Measurements on KNO3 (Pnma) find a refractive index of 1.335 (at 589 nm, lower of two listed indices) and a size of the birefringence of 0.172 (niter, single crystal, at 589 nm).
Q: What does RPBE give for alpha-KNO3 (Pnma) (remark: of the electrons alone, at long wavelengths)?
A: The refractive index n is 1.39 and the birefringence Δn is 0.155.

As measured, RbMnF3 (Pm-3m) has a refractive index of 1.483.
Q: What does BLYP give for perovskite RbMnF3 (Pm-3m) (remark: of the electrons alone, at long wavelengths)?
A: The refractive index n is 1.62 and the birefringence Δn is 0.000.

Measurements on Cr2O3 (R-3c) find a refractive index of 2.5 (at 671 nm).
Q: What does DFT (PBEsol) give for chromia (Cr$_{2}$O$_{3}$) (R$\bar{3}$c, no. 167) (remark: of the electrons alone, at long wavelengths)?
A: The refractive index n is 3.40 and the birefringence Δn is 0.140.

When Ca2MgSi2O7 (P-421m) is measured, the refractive index is 1.63 (akermanite, at 589 nm, single value for birefringent crystal) and the size of the birefringence is 0.008 (åkermanite).
Task: estimate the DFT (PBE) result for Ca2MgSi2O7 (P-421m) (remark: of the electrons alone, at long wavelengths).
Answer: refractive index n 1.70 and birefringence Δn 0.0118

In experiments on LiCl (Fm-3m), the refractive index is 1.662 (NaCl type, at 589 nm, 291 K).
Task: estimate the r2SCAN+D3 result for rock-salt lithium chloride (Fm$\bar{3}$m, no. 225) (remark: of the electrons alone, at long wavelengths).
Answer: refractive index n 1.69 and birefringence Δn 0.000

As measured, In2O3 (Ia-3) has a refractive index of 2.093 (at 589.3 nm, minimum-deviation prism).
Q: What does PBE0 give for bixbyite indium oxide (Ia$\bar{3}$, no. 206) (remark: of the electrons alone, at long wavelengths)?
A: The refractive index n is 2.00 and the birefringence Δn is 0.000.

Task: estimate the DFT-LDA result for olivine lithium magnesium phosphate (remark: of the electrons alone, at long wavelengths).
Answer: refractive index n 1.66 and birefringence Δn 0.0219

As measured, BaS (Fm-3m) has a refractive index of 2.155 (at 589 nm).
Task: estimate the BLYP result for rock-salt barium sulfide (Fm$\bar{3}$m, no. 225) (remark: of the electrons alone, at long wavelengths).
Answer: refractive index n 2.13 and birefringence Δn 0.000

Task: estimate the r2SCAN+U+rVV10 with independent particles and G0W0's gap result for iron(II) bromide (FeBr$_{2}$) (P$\bar{3}$m1, no. 164) (r2SCAN+U+rVV10 relaxed structure) (remark: at long wavelengths).
Answer: refractive index n 2.16 and birefringence Δn 0.118

Measurements on SnS2 (P-3m1) find a refractive index of 2.72 (CdI2 type, single crystal, at 2100 nm, in the basal plane, 300 K, reflectivity) and a size of the birefringence of 0.69 (CdI2 type, single crystal, at 690 nm).
Task: estimate the HSEsol result for 2H-tin disulfide (P$\bar{3}$m1, no. 164) (remark: of the electrons alone, at long wavelengths).
Answer: refractive index n 2.45 and birefringence Δn 0.596

Measurements on LiF (Fm-3m) find a refractive index of 1.3943 (single crystal, at 589 nm).
Task: estimate the r2SCAN with independent particles and G0W0's gap, at 589 nm result for griceite (lithium fluoride) (single point on the r2SCAN geometry).
Answer: refractive index n 1.34 and birefringence Δn 0.000

In the lab, BeO (P63mc) shows a refractive index of 1.719 (bromellite (wurtzite type), at 589 nm) and a size of the birefringence of 0.014 (single crystal).
Q: What does revPBE+D3 give for wurtzite beryllium oxide (remark: of the electrons alone, at long wavelengths)?
A: The refractive index n is 1.76 and the birefringence Δn is 0.0183.